DFT results

DFT (r2SCAN) gives MgAg2SiS4 (P-42m) a wavenumber of the lowest-lying optical phonon at the Brillouin zone centre (negative if imaginary) of 38.08 cm^-1, a directionally averaged lattice thermal conductivity κL at 300 K of 1.255 W/(m K), a κ_lat ⊥ c at 300 K of 1.460 W/(m K) and an average lattice thermal conductivity of the isotopically pure crystal at 300 K of 1.262 W/(m K).
DFT (r2SCAN) predicts that MgZnGeSeS3 (P1) has a polycrystalline transverse sound velocity of 2.595 km/s and a θD from the mean sound velocity of 303.7 K.
hybrid DFT (HSE06) predicts that KS2Sb (P-3m1, #164) has a mean atomic volume of 26.2 Å³ per atom.
DFT (r2SCAN) gives AlLi3P2 (Ibam, #72) a directional harmonic mean hole mass ⟨1/mh*⟩⁻¹ of 0.473 m0.
DFT (r2SCAN) gives rutile O2Sn (P4_2/mnm, #136) ([001] axis strained uniaxially by -2%) a mean atomic volume of 12.1 Å³ per atom. Measurements on unstrained O2Sn (P42/mnm) find a volume of 11.92 Å³/atom (diffraction).
DFT (r2SCAN) gives KS (P-6m2, #187) (remark: without LO-TO splitting) a highest optical phonon frequency at Γ of 449 cm^-1.
DFT (PBEsol) gives CuMoTi (P4/nmm, #129) (-1.5% isotropic strain within the (100) plane) a mean atomic volume of 13.9 Å³ per atom.
MACE-MPA-0 (machine-learned potential) gives B19 PtV ([010] axis strained uniaxially by +1.6%) a wavenumber of the lowest-lying optical phonon at the Brillouin zone centre (negative if imaginary) of 75.39 cm^-1.
r2SCAN+D3(BJ) predicts that KH2I (Pmmn) (remark: doubtful) has a conduction-band effective mass of 0.45 m0.
PET-OMAD-S (machine-learned potential) predicts that Sc4SiSe3 (I4/mmm) (-2% uniaxial strain along [100]) (remark: without LO-TO splitting) has a highest optical phonon frequency at Γ of 368 cm^-1.
HSE06+D3(BJ) gives SiSTe (R-3m) (-0.75% biaxial strain in the (0001) plane) (remark: without LO-TO splitting) a highest optical phonon frequency at Γ of 456 cm^-1.
DFT-LDA predicts that MnPt3Ga2 (P-3m1) (remark: not the ground state) has an E_form of -0.44 eV/atom.